{"formula": "SrEuTi2O6", "sg": "Fm-3m", "xc": "PBEsol", "ρ_calc [g cm⁻³]": 6.098, "average distance from each atom to its closest neighbor [angstrom]": 2.104, "a-axis length [angstrom]": 7.774, "Sr–neighbour distance averaged over the 12 closest atoms [angstrom]": 2.748, "Eu–neighbour distance averaged over the 12 closest atoms [angstrom]": 2.748}
{"formula": "Ta₂NbWO₈ (tantalum niobium tungsten oxide)", "sg": "P1̄, triclinic", "xc": "r2SCAN", "ρ_calc [g cm⁻³]": 9.174, "average distance from each atom to its closest neighbor [angstrom]": 1.993, "a-axis length [angstrom]": 4.955, "unit cell dimension b [angstrom]": 5.644, "c [angstrom]": 5.705, "Nb–neighbour distance averaged over the 6 closest atoms [angstrom]": 2.071}
{"formula": "Ba₂SrCl₆ (barium strontium chloride)", "sg": "P6̄2m, hexagonal", "xc": "PBEsol", "ρ_calc [g cm⁻³]": 3.961, "average distance from each atom to its closest neighbor [angstrom]": 3.065, "a-axis length [angstrom]": 7.932, "c [angstrom]": 4.423, "Ba–neighbour distance averaged over the 9 closest atoms [angstrom]": 3.193, "Sr–neighbour distance averaged over the 9 closest atoms [angstrom]": 3.047}
{"formula": "LuTaO₄ (lutetium tantalum oxide)", "sg": "P2/c, monoclinic", "xc": "PBE", "ρ_calc [g cm⁻³]": 9.138, "average distance from each atom to its closest neighbor [angstrom]": 1.982, "a-axis length [angstrom]": 5.034, "unit cell dimension b [angstrom]": 5.772, "c [angstrom]": 5.262, "∠(a, c) of the conventional cell [deg]": 93.50, "observed": "a = 5.237, b = 5.424, c = 5.058 Å (M'-type fergusonite, P2/a, ceramic, P2/a setting, powder XRD, on the paper's own axes); LuTaO4 (phase not stated): density = 9.75 g/cm³"}
{"formula": "Ga₂InAlO₆ (gallium indium aluminum oxide)", "sg": "Cm, monoclinic", "xc": "PBEsol", "ρ_calc [g cm⁻³]": 5.586, "average distance from each atom to its closest neighbor [angstrom]": 1.858, "a-axis length [angstrom]": 12.53, "unit cell dimension b [angstrom]": 3.110, "c [angstrom]": 5.904, "∠(a, c) of the conventional cell [deg]": 102.9}
{"formula": "Pt₂NiPdSi₄ (platinum nickel palladium silicide)", "sg": "Pm, monoclinic", "xc": "PBEsol", "ρ_calc [g cm⁻³]": 9.843, "average distance from each atom to its closest neighbor [angstrom]": 2.376, "a-axis length [angstrom]": 5.458, "unit cell dimension b [angstrom]": 3.503, "c [angstrom]": 11.78, "∠(a, c) of the conventional cell [deg]": 90.06}
{"formula": "K₄NaAgCl₆ (potassium sodium silver chloride)", "sg": "Cmmm, orthorhombic", "xc": "PBE", "ρ_calc [g cm⁻³]": 2.368, "average distance from each atom to its closest neighbor [angstrom]": 2.901, "a-axis length [angstrom]": 6.218, "unit cell dimension b [angstrom]": 18.15, "c [angstrom]": 6.215, "Na–neighbour distance averaged over the 6 closest atoms [angstrom]": 3.045}
{"formula": "Ba₃PbS₂O₁₀", "sg": "Cm, monoclinic", "xc": "PBE", "ρ_calc [g cm⁻³]": 4.793, "average distance from each atom to its closest neighbor [angstrom]": 1.822, "a-axis length [angstrom]": 14.47, "unit cell dimension b [angstrom]": 6.001, "c [angstrom]": 7.387, "∠(a, c) of the conventional cell [deg]": 114.4}
{"formula": "Sn₃SiGe₄", "sg": "P4̄3m, cubic", "xc": "PBE", "ρ_calc [g cm⁻³]": 5.050, "average distance from each atom to its closest neighbor [angstrom]": 2.554, "a-axis length [angstrom]": 6.054, "Si–neighbour distance averaged over the 4 closest atoms [angstrom]": 2.484, "Sn–neighbour distance averaged over the 4 closest atoms [angstrom]": 2.670}
{"formula": "Au₄Pb₂AsP₂Sb", "sg": "Cm, monoclinic", "xc": "PBEsol", "ρ_calc [g cm⁻³]": 10.22, "average distance from each atom to its closest neighbor [angstrom]": 2.457, "a-axis length [angstrom]": 11.75, "unit cell dimension b [angstrom]": 3.436, "c [angstrom]": 11.76, "∠(a, c) of the conventional cell [deg]": 91.30}
{"formula": "Al₂InGa₃As₂N₄", "sg": "P1, triclinic", "xc": "PBEsol", "ρ_calc [g cm⁻³]": 5.488, "average distance from each atom to its closest neighbor [angstrom]": 2.038, "a-axis length [angstrom]": 5.645, "unit cell dimension b [angstrom]": 5.941, "c [angstrom]": 6.035, "As–neighbour distance averaged over the 4 closest atoms [angstrom]": 2.445}
{"formula": "Ga3AlAsP2Sb", "sg": "Pmm2", "xc": "PBEsol", "ρ_calc [g cm⁻³]": 4.521, "average distance from each atom to its closest neighbor [angstrom]": 2.422, "a-axis length [angstrom]": 4.006, "unit cell dimension b [angstrom]": 8.018, "c [angstrom]": 5.658, "As–neighbour distance averaged over the 4 closest atoms [angstrom]": 2.442}
{"formula": "La₃YZr₄O₁₄ (lanthanum yttrium zirconium oxide)", "sg": "R3̄m, rhombohedral", "xc": "r2SCAN", "ρ_calc [g cm⁻³]": 5.874, "average distance from each atom to its closest neighbor [angstrom]": 2.151, "a-axis length [angstrom]": 7.594, "c [angstrom]": 18.59, "La–neighbour distance averaged over the 8 closest atoms [angstrom]": 2.550, "Y–neighbour distance averaged over the 8 closest atoms [angstrom]": 2.494}
{"formula": "Hf₅ZrN₆O₃", "sg": "Cm, monoclinic", "xc": "PBEsol", "ρ_calc [g cm⁻³]": 10.57, "average distance from each atom to its closest neighbor [angstrom]": 2.102, "a-axis length [angstrom]": 13.48, "unit cell dimension b [angstrom]": 3.249, "c [angstrom]": 8.128, "∠(a, c) of the conventional cell [deg]": 99.87}
{"formula": "NbWC₂ (niobium tungsten carbide)", "sg": "P4/mmm, tetragonal", "xc": "PBEsol", "ρ_calc [g cm⁻³]": 11.78, "average distance from each atom to its closest neighbor [angstrom]": 2.192, "Nb–neighbour distance averaged over the 6 closest atoms [angstrom]": 2.196, "W–neighbour distance averaged over the 6 closest atoms [angstrom]": 2.196}
{"formula": "Sc₂GaAlO₆ (scandium gallium aluminum oxide)", "sg": "R3, rhombohedral", "xc": "PBE", "ρ_calc [g cm⁻³]": 4.413, "average distance from each atom to its closest neighbor [angstrom]": 1.962, "a-axis length [angstrom]": 5.163, "c [angstrom]": 27.64, "Ga–neighbour distance averaged over the 6 closest atoms [angstrom]": 2.068}
{"formula": "Co₃NiPtCu₃Al₈", "sg": "Pmm2, orthorhombic", "xc": "PBEsol", "ρ_calc [g cm⁻³]": 7.056, "average distance from each atom to its closest neighbor [angstrom]": 2.486, "a-axis length [angstrom]": 2.885, "unit cell dimension b [angstrom]": 5.898, "c [angstrom]": 11.58, "Pt–neighbour distance averaged over the 14 closest atoms [angstrom]": 2.732}
{"formula": "In₆As₂PSb₃", "sg": "P31m, trigonal", "xc": "PBE", "ρ_calc [g cm⁻³]": 5.272, "average distance from each atom to its closest neighbor [angstrom]": 2.693, "a-axis length [angstrom]": 7.787, "c [angstrom]": 7.406, "P–neighbour distance averaged over the 4 closest atoms [angstrom]": 2.638, "As–neighbour distance averaged over the 4 closest atoms [angstrom]": 2.732}
{"formula": "HfZrO₄ (hafnium zirconium oxide)", "sg": "I4₁/a, tetragonal", "xc": "PBEsol", "ρ_calc [g cm⁻³]": 8.403, "average distance from each atom to its closest neighbor [angstrom]": 2.070, "a-axis length [angstrom]": 5.056, "c [angstrom]": 10.32, "Hf–neighbour distance averaged over the 4 closest atoms [angstrom]": 2.070, "Zr–neighbour distance averaged over the 4 closest atoms [angstrom]": 2.070}
{"formula": "Cs₂CaHgF₆ (cesium calcium mercury fluoride)", "sg": "Fm3̄m, cubic", "xc": "PBE", "ρ_calc [g cm⁻³]": 5.199, "average distance from each atom to its closest neighbor [angstrom]": 2.481, "a-axis length [angstrom]": 9.255, "Hg–neighbour distance averaged over the 6 closest atoms [angstrom]": 2.354, "Ca–neighbour distance averaged over the 6 closest atoms [angstrom]": 2.274}
{"formula": "SnSiGe₂O₈", "sg": "P2, monoclinic", "xc": "PBEsol", "ρ_calc [g cm⁻³]": 6.122, "average distance from each atom to its closest neighbor [angstrom]": 1.835, "a-axis length [angstrom]": 4.401, "unit cell dimension b [angstrom]": 5.361, "c [angstrom]": 4.833, "∠(a, c) of the conventional cell [deg]": 92.14}
{"formula": "HfTi2C3", "sg": "Immm", "xc": "PBEsol", "ρ_calc [g cm⁻³]": 8.005, "average distance from each atom to its closest neighbor [angstrom]": 2.174, "a-axis length [angstrom]": 3.118, "unit cell dimension b [angstrom]": 4.421, "c [angstrom]": 9.338, "Ti–neighbour distance averaged over the 6 closest atoms [angstrom]": 2.191}
{"formula": "SnGe₇Se₅TeS₂", "sg": "Pm, monoclinic", "xc": "rev-vdW-DF2", "ρ_calc [g cm⁻³]": 5.269, "average distance from each atom to its closest neighbor [angstrom]": 2.558, "a-axis length [angstrom]": 8.777, "unit cell dimension b [angstrom]": 3.920, "c [angstrom]": 11.91, "∠(a, c) of the conventional cell [deg]": 111.0}
{"formula": "Sn3Ge", "sg": "I-42d", "xc": "PBEsol", "ρ_calc [g cm⁻³]": 7.229, "average distance from each atom to its closest neighbor [angstrom]": 2.873, "a-axis length [angstrom]": 7.989, "c [angstrom]": 6.173, "Sn–neighbour distance averaged over the 6 closest atoms [angstrom]": 3.012, "Ge–neighbour distance averaged over the 6 closest atoms [angstrom]": 2.906}